Computed values

WC predicts that trigonal In<sub>2</sub>GaP<sub>2</sub>As in P3m1 (remark: doubtful: the gap is so narrow that the bands may be crossed or inverted) has a theoretical minimum direct band gap of 0.024 eV.
DFT (PBEsol) gives rhombohedral SnAl<sub>2</sub>GeO<sub>6</sub> in R3 a lattice constant a of 5.103 Å, a unit-cell edge length c of 13.63 Å, a volumetric mass density of 5.531 g/cm^3 and a mean nearest-neighbour distance of 1.939 Å.
DFT (PBEsol) predicts that orthorhombic NiSn in Pnma (uniaxially strained by -0.75% along [001]) has a lattice constant a of 5.912 Å, a cell parameter along the b axis of 3.804 Å, a unit-cell edge length c of 5.742 Å, a volumetric mass density of 9.123 g/cm^3, a mean nearest-neighbour distance of 2.526 Å and a smallest first-neighbour distance of tin of 2.526 Å.
MACE-MPA-0+D3(BJ) (machine-learned potential) gives InB3N3P in Pmm2 an E<sub>form</sub> of -0.13 eV per atom.
DFT (PBE) predicts that orthorhombic TiMo<sub>3</sub>N<sub>2</sub> in Imm2 (+2% (001) biaxial strain, out-of-plane dimension fixed) has an electronic density of states near the Fermi level (within about 0.2 eV) of 0.440 states/eV per atom, an E<sub>strain</sub> of 18.91 meV/atom and a mean biaxial stress (tension positive) of 12.10 GPa.
In the lab, unstrained PbSe (halite, Fm-3m) shows a hole mass of 0.34 m_e. PW91 predicts that B1 lead selenide ((001) in-plane biaxial strain of +1.6%) has a harmonic mean of the directional hole effective masses of 0.139 m_e, an E<sub>strain</sub> of 5.780 meV/atom and a mean biaxial stress (tension positive) of 1.880 GPa.
PET-OMat-S (machine-learned potential) gives hexagonal ScMg<sub>2</sub>Se<sub>3</sub>F in P-6m2 a frequency of the lowest Γ-point optical mode (negative values denote imaginary frequencies) of 80.90 cm-1.
SevenNet-l3i5 (machine-learned potential) gives orthorhombic Nb<sub>2</sub>WVO<sub>8</sub> in Cmm2 an arithmetic mean of the Voigt and Reuss shear moduli of 64.57 GPa, an E<sub>Hill</sub> of 172.6 GPa, a Poisson's ratio (Voigt–Reuss–Hill average) of 0.336, a polycrystalline longitudinal sound velocity of 6.483 km s⁻¹, a transverse elastic wave velocity in the polycrystal of 3.220 km s⁻¹ and a Debye temperature Θ<sub>D</sub> from the average sound velocity of 467.5 K.
Experiment gives CoTi (Pm-3m) a band gap of 0 eV (a metal, no gap). DFT (PBEsol) gives trigonal CoTi in P-3m1 a theoretical VBM–CBM gap of 0.00 eV.
PET-OMat-S (machine-learned potential) predicts that rhombohedral MnZnTe<sub>2</sub> in R3m (remark: not the ground state) has an E<sub>form</sub> of -0.29 eV per atom.
r2SCAN+D3(BJ) predicts that monoclinic Li<sub>2</sub>Nb<sub>4</sub>O<sub>11</sub> in C2/m (remark: doubtful) has a CBM effective mass of 1.38 m_e.
DFT (PBEsol) predicts that tetragonal erbium niobate in I-4m2 ((001) in-plane biaxial strain of +1.5%) has a lattice constant a of 4.053 Å, a unit-cell edge length c of 10.61 Å, a volumetric mass density of 6.176 g/cm^3, a mean nearest-neighbour distance of 2.012 Å, a smallest first-neighbour distance of oxygen of 1.946 Å and a longest center-to-vertex distance in the O coordination polyhedron of 2.146 Å.
DFT-LDA gives rhombohedral CdBe<sub>3</sub>SSe<sub>3</sub> in R3m a static ε<sub>r</sub> of 8.8.
PW91 gives trigonal CdSiNSb in P3m1 an average volume per atom of 21.8 Å³/atom.
DFT (PBE) gives orthorhombic Sc<sub>3</sub>TaO<sub>7</sub> in C222<sub>1</sub> ((001) in-plane biaxial strain of +2%) a longest center-to-vertex distance in the Ta coordination polyhedron of 2.072 Å and an out-of-plane strain normal to (001) of -1.283 %.
In experiments on Nd2Ni7P4 (Pmn21), a = 3.759, b = 9.238, c = 10.413 Å (diffraction, on the paper's own axes). DFT (PBE) predicts that orthorhombic Nd<sub>2</sub>Ni<sub>7</sub>P<sub>4</sub> in Pmn2<sub>1</sub> has a lattice constant a of 3.756 Å, a cell parameter along the b axis of 9.233 Å and a unit-cell edge length c of 10.43 Å.
DFT (PBE) predicts that monoclinic Ti<sub>3</sub>VB<sub>4</sub> in Pm ((001) in-plane biaxial strain of +1%) has a lattice constant a of 4.554 Å, a cell parameter along the b axis of 3.054 Å, a unit-cell edge length c of 5.984 Å, a volumetric mass density of 4.745 g/cm^3, a mean nearest-neighbour distance of 2.067 Å and a smallest first-neighbour distance of vanadium of 2.289 Å.
PET-OMat-S (machine-learned potential) predicts that orthorhombic HfZr<sub>2</sub>GeO<sub>8</sub> in Pmm2 has an average volume per atom of 11.3 Å³/atom.
When LaGa2 (P6/mmm) is measured, the volume is 23.71 Å³/atom (diffraction). DFT (PBEsol) gives LaGa2 in P6/mmm an average volume per atom of 23.1 Å³/atom.
PET-OMAD-S (machine-learned potential) gives tetragonal SnCdS<sub>2</sub> in P4/mmm (remark: without LO-TO splitting) a highest-frequency Γ mode without LO–TO splitting of 195 cm-1.
r2SCAN+D3(BJ)-ATM predicts that TaZrCN in P3m1 (+1.2% uniaxial strain along [1-100]) has an average volume per atom of 11.9 Å³/atom.
r2SCAN meta-GGA gives MgCdZn2S4 in P3m1 (+1.5% biaxial strain in the (0001) plane) a lattice constant a of 3.995 Å, a unit-cell edge length c of 12.82 Å, a volumetric mass density of 3.708 g/cm^3, a mean nearest-neighbour distance of 2.387 Å, a smallest first-neighbour distance of magnesium of 2.436 Å and a longest center-to-vertex distance in the Mg coordination polyhedron of 2.457 Å.
Measurements on ZrSiO4 (I41/amd) find a volume of 10.90 Å³/atom (diffraction). DFT (PBE) gives orthorhombic zirconium silicate in Imm2 an average volume per atom of 24.3 Å³/atom.
PBE+D3(BJ) gives GaAl5P3Sb3 in Cm (remark: doubtful: it includes the strain energy of another functional's geometry) an E<sub>form</sub> of -0.24 eV per atom.
PET-MAD-S 1.6 (machine-learned potential) gives CdPbI4 in P4/mmm (remark: without LO-TO splitting) a highest-frequency Γ mode without LO–TO splitting of 107 cm-1.
SevenNet-l3i5 (machine-learned potential) gives rhombohedral Hg<sub>2</sub>PBr in R3m (remark: without LO-TO splitting) a highest-frequency Γ mode without LO–TO splitting of 278 cm-1.
rVV10 gives cubic perovskite lead metastannate a bulk modulus of 150 GPa.
DFT (PBE) gives monoclinic ordered Sc<sub>0.75</sub>In<sub>0.25</sub>N in C2/m (uniaxially strained by +0.75% along [001]) a lattice constant a of 14.07 Å, a cell parameter along the b axis of 3.232 Å, a unit-cell edge length c of 10.73 Å, a volumetric mass density of 5.322 g/cm^3, a mean nearest-neighbour distance of 2.246 Å and a smallest first-neighbour distance of nitrogen of 2.201 Å.
optB86b-vdW predicts that tetragonal Mn<sub>3</sub>Co<sub>3</sub>GaPb in P4mm has an E<sub>form</sub> of 0.19 eV per atom.
PBEsol+D3(BJ) predicts that orthorhombic Ga<sub>7</sub>P<sub>3</sub>Sb<sub>4</sub> in Imm2 has an E<sub>form</sub> of -0.13 eV per atom.
DFT (PBEsol) gives In2GaAlSb4 in P-4m2 (+2.4% biaxial strain in the (001) plane) a theoretical VBM–CBM gap of 0.00 eV.
DFT (PBE) gives trigonal Sn<sub>2</sub>CSi in P3m1 an average volume per atom of 21.9 Å³/atom.